Simulation summary

According to PET-OMat-S (machine-learned potential), zinc-blende InSb (F-43m) (+2% biaxial strain in the (111) plane) has an energy relative to the unstrained structure of 6.273 meV per atom and an average in-plane normal stress (+ tensile, − compressive) of 1.368 GPa. At the r2SCAN level, gaspéite (nickelous carbonate) (↑↓↑↓ spin stacking of (0001) planes) shows an a-axis length of 4.597 Å, a c-axis lattice parameter of 14.62 Å, a ρ_calc of 4.421 g/cm3 and an average nearest-neighbor distance of 1.445 Å. In experiments on NiCO3 (R-3c), a = 4.612, c = 14.735 Å (diffraction) and the density is 4.39 g/cm³ (298 K). At the LDA level, TiCr2Si6 (C222) shows an electronic DOS in a window of about ±0.2 eV centered on the Fermi energy of 0.568 states/eV per atom. According to LDA, hcp copper (P6₃/mmc, No. 194) (biaxial ε∥ = +1.5%, (10-10) plane) has an average volume per atom of 11.0 Å^3/atom. In the lab, unstrained Cu (Fm-3m) shows a volume of 11.81 Å³/atom (diffraction). According to PBE, MoSe₈VW₂ (P-6m2, No. 187) has a net spin moment of 0.07 μB per atom. According to LDA, AgAl₂CuSc₄ (P4/mmm, No. 123) (biaxial ε∥ = -2%, (001) plane) has an average volume per atom of 17.9 Å^3/atom. At the LDA (VWN) level, chalcopyrite As₂BeSn (uniaxially strained by +1% along [110]) shows a theoretical VBM–CBM gap of 0.54 eV. According to WC, Y2GeSiO7 (Cm) has a hole effective mass (harmonic mean over directions) of 2.748 m0. According to GFN1-xTB (tight binding), Ge₇SiSn₄ (P3m1, No. 156) (biaxial ε∥ = -0.8%, (0001) plane) has an average volume per atom of 26.4 Å^3/atom. According to PBE, Al₄As₇GaIn₂ (Imm2, No. 44) has a me* of 0.05 m0. According to PBE, GeO₄Si (C222₁, No. 20) has an a-axis length of 7.179 Å, a unit-cell edge length b of 7.186 Å, a c-axis lattice parameter of 7.119 Å, a ρ_calc of 2.979 g/cm3 and an average nearest-neighbor distance of 1.655 Å. At the PET-OMat-S (machine-learned potential) level, Pb₂SiSn₃ (Cm, No. 8) shows a Hill shear modulus of 15.70 GPa, a Young's modulus E in the Hill approximation of 40.95 GPa, a Hill-averaged Poisson ratio of 0.304, a longitudinal sound velocity vl (polycrystalline) of 2.999 km/s, a shear sound speed (polycrystalline) of 1.591 km/s and a θD from elastic constants of 160.8 K.